First-principles data

PBEsol gives manganese dichloride in C2/m, #12 (ε_biax = -3% in the (001) plane) a largest atomic spin magnetic moment of 4.276 Bohr magnetons.

rev-vdW-DF2 predicts that B5GaN3P3 in P-6m2, #187 (pressurized to 1 GPa) has a volume of 12.8 Å³/atom.

WC gives ordered In0.5Ga0.5Sb in P3m1, #156 (ε_biax = +1% in the (0001) plane) (remark: without LO-TO splitting) a highest phonon wavenumber at q = 0 (without LO–TO splitting) of 208 cm⁻¹.

PBEsol predicts that orthorhombic tridymite (silicon dioxide) in C2221, #20 has a volume of 15.4 Å³/atom. As measured, it has a volume of 15.08 Å³/atom (diffraction).

PBEsol gives half-Heusler titanium nickel stannide a lattice parameter along the a axis of 5.866 Å, a density of 7.415 g/cm³ and a mean nearest-neighbour distance of 2.540 Å. When TiNiSn (F-43m) is measured, a = 5.93 Å (half-Heusler, MgAgAs type) and the density is 7.14 g/cm³ (AgAsMg type, powder, X-ray density).

SevenNet-l3i5 (machine-learned potential) gives NaO3Cl in P21/m (remark: doubtful: it relaxed to a cell whose proportions differ from the given one's by over 8%; without LO-TO splitting) a highest phonon wavenumber at q = 0 (without LO–TO splitting) of 975 cm⁻¹. In the lab, NaO3Cl (P213) shows a highest zone-centre phonon of 984 cm⁻¹ (Raman).

PBEsol gives GeO2Zn in R-3m, #166 a volume of 11.3 Å³/atom.

r2SCAN predicts that MoS4Sn in P-6m2, #187 (remark: doubtful: it includes the strain energy of another functional's geometry) has a formation energy of -0.50 eV atom⁻¹.